Simulation summary

When InN (P63mc) is measured, a = 3.544 Å (wurtzite, 300 K) and the density is 6810 kg/m³ (wurtzite, 300 K). At the PBEsol level, wurtzite indium nitride shows a unit-cell edge length a of 3.531 angstrom, a lattice constant c of 5.703 angstrom, a density of 6.947 g/cc, an average nearest-neighbor distance of 2.152 angstrom, a shortest bond length from N to its first coordination sphere of 2.152 angstrom and a maximum first-shell bond length around nitrogen of 2.161 angstrom. At the PBE level, monoclinic TiCo2As12 [C2/c] shows a unit-cell edge length a of 17.79 angstrom, a b of 6.124 angstrom, a lattice constant c of 11.42 angstrom and a β (conventional cell) of 116.8 degrees. According to r2SCAN+D3(BJ), tetragonal Sn5MgO6 [P4mm] has a unit-cell edge length a of 3.820 angstrom, a lattice constant c of 14.22 angstrom, a density of 5.713 g/cc, an average nearest-neighbor distance of 2.154 angstrom, a shortest bond length from Mg to its first coordination sphere of 1.962 angstrom and a maximum first-shell bond length around magnesium of 1.962 angstrom. At the PBE level, tetragonal ZrTiN2 [P4/mmm] (+1.2% biaxial strain parallel to (001)) shows a unit-cell edge length a of 3.189 angstrom, a lattice constant c of 4.407 angstrom, a density of 6.193 g/cc, an average nearest-neighbor distance of 2.204 angstrom, a shortest bond length from Ti to its first coordination sphere of 2.204 angstrom and a maximum first-shell bond length around titanium of 2.255 angstrom. According to PBE, CuAlSSe [R3m] (-2.25% biaxial strain in the (11-20) plane) has a unit-cell edge length a of 3.831 angstrom, a lattice constant c of 18.84 angstrom, a density of 4.121 g/cc, an average nearest-neighbor distance of 2.272 angstrom, a shortest bond length from Se to its first coordination sphere of 2.467 angstrom and a maximum first-shell bond length around selenium of 2.493 angstrom. According to PBE, ScCuTe2 [P3m1] (+2% uniaxial strain along [11-20]) has a unit-cell edge length a of 4.234 angstrom, a lattice constant c of 6.756 angstrom, a density of 5.683 g/cc, an average nearest-neighbor distance of 2.673 angstrom, a shortest bond length from Sc to its first coordination sphere of 2.908 angstrom and a maximum first-shell bond length around scandium of 3.041 angstrom. Experiment gives Na2PtO2 (Immm) a = 3.119, b = 4.585, c = 9.588 Å (diffraction, on the paper's own axes). At the PBE level, orthorhombic Na2PtO2 [Immm] (uniaxial strain ε = +1% along [001]) shows a unit-cell edge length a of 3.168 angstrom, a b of 4.632 angstrom, a lattice constant c of 9.679 angstrom, a density of 6.385 g/cc, an average nearest-neighbor distance of 2.180 angstrom and a shortest bond length from O to its first coordination sphere of 2.070 angstrom. When Fe2O3 (R-3c) is measured, a = 5.034, c = 13.749 Å (hematite (alpha)) and the density is 5.25 g/cm³ (hexagonal, 298 K). According to PBEsol, rhombohedral Fe2O3 (iron(III) oxide) [R-3c] (remark: doubtful: the run may have ended in a false, metastable or unconverged electronic or spin state) has a unit-cell edge length a of 4.729 angstrom, a lattice constant c of 13.27 angstrom, a density of 6.191 g/cc, an average nearest-neighbor distance of 1.880 angstrom, a shortest bond length from O to its first coordination sphere of 1.880 angstrom and a maximum first-shell bond length around oxygen of 1.950 angstrom. At the r2SCAN level, tetragonal Ge2Si [I-4m2] (-2% biaxial strain parallel to (110)) shows a unit-cell edge length a of 3.943 angstrom, a lattice constant c of 16.38 angstrom, a density of 4.524 g/cc, an average nearest-neighbor distance of 2.391 angstrom, a shortest bond length from Ge to its first coordination sphere of 2.384 angstrom and a maximum first-shell bond length around germanium of 2.421 angstrom. According to PBEsol, Al5InP4As2 [Cm] has a unit-cell edge length a of 14.69 angstrom, a b of 3.957 angstrom, a lattice constant c of 9.435 angstrom, a density of 3.292 g/cc, an average nearest-neighbor distance of 2.399 angstrom and a β (conventional cell) of 105.6 degrees. At the PBE level, Mn2CoPd [P4/mmm] shows a unit-cell edge length a of 2.969 angstrom, a lattice constant c of 6.119 angstrom, a density of 8.473 g/cc and an average nearest-neighbor distance of 2.559 angstrom. At the r2SCAN level, cubic K3InCl6 [Fm-3m] (at a pressure of 1.5 GPa) shows a unit-cell edge length a of 10.61 angstrom, a density of 2.471 g/cc, an average nearest-neighbor distance of 2.772 angstrom, a shortest bond length from K to its first coordination sphere of 2.824 angstrom, a maximum first-shell bond length around potassium of 3.757 angstrom and a ΔV/V of -6.015 %. At the PBEsol level, tetragonal TaVSe5 [I4mm] (at a pressure of 1 GPa) shows a unit-cell edge length a of 6.573 angstrom, a lattice constant c of 11.49 angstrom, a density of 4.194 g/cc, an average nearest-neighbor distance of 2.319 angstrom, a shortest bond length from Ta to its first coordination sphere of 2.345 angstrom and a maximum first-shell bond length around tantalum of 2.444 angstrom. When RuAl (Pm-3m) at ambient pressure is measured, a = 2.992 Å (diffraction). When RuAl (CsCl type (B2), Pm-3m) at ambient pressure is measured, the density is 7.87 g/cm³ (theoretical density). According to r2SCAN, B2 RuAl [Pm-3m] (at 12 GPa) has a unit-cell edge length a of 2.934 angstrom, a density of 8.416 g/cc, an average nearest-neighbor distance of 2.541 angstrom, a shortest bond length from Al to its first coordination sphere of 2.541 angstrom, a maximum first-shell bond length around aluminum of 2.541 angstrom and a ΔV/V of -4.727 %. Experimentally, TiNiSn (F-43m) has a = 5.93 Å (half-Heusler, MgAgAs type) and a density of 7.14 g/cm³ (AgAsMg type, powder, X-ray density). At the PBEsol level, half-Heusler titanium nickel tin shows a unit-cell edge length a of 5.866 angstrom, a density of 7.415 g/cc and an average nearest-neighbor distance of 2.540 angstrom. As measured, unstrained CaGaN (Z phase, filled θ-CuTi type, P4/nmm) has a = 3.57, c = 7.558 Å. As measured, unstrained CaGaN (phase not stated) has a density of 4.268 g/cm³ (tetragonal, X-ray density). At the PBEsol level, tetragonal CaGaN [P4/nmm] (-0.8% biaxial strain parallel to (001)) shows a unit-cell edge length a of 3.510 angstrom, a lattice constant c of 7.489 angstrom, a density of 4.456 g/cc, an average nearest-neighbor distance of 2.032 angstrom, a shortest bond length from N to its first coordination sphere of 1.846 angstrom and a maximum first-shell bond length around nitrogen of 1.846 angstrom.